Computed values

[HSE06+D3(BJ)] Bi4Te3S3 (Pmn2_1, orthorhombic): calculated E_g = 1.20 eV [experiment: Bi2Te1.5S1.5 (alloy, R-3m): band gap = 0.2 eV (ARPES at 10-80 K)]
[HSE12] BiSb3In4O12 (Pm, monoclinic): calculated E_g = 3.37 eV
[LC-ωPBE+SOC] PdTlKCl3Br (Pm, monoclinic): calculated E_g = 7.81 eV
[DFT-PBEsol] YAcNa2S4 (P2/m, monoclinic): calculated E_g = 2.34 eV
[r2SCAN+D3(BJ)] CsNbCl6 (R-3m): calculated E_g = 2.29 eV
[PBEsol+D3(BJ)] In5As3S3 (Pmm2, orthorhombic): calculated E_g = 0.32 eV
[hybrid DFT (HSE06)] Zn3LaSi (I4mm, tetragonal), in the LaZn3Al lattice: calculated E_g = 0.00 eV
[SCAN0] Ga2In2S5Se (C2, monoclinic), -1.5% strain applied along the [100] axis: calculated E_g = 1.96 eV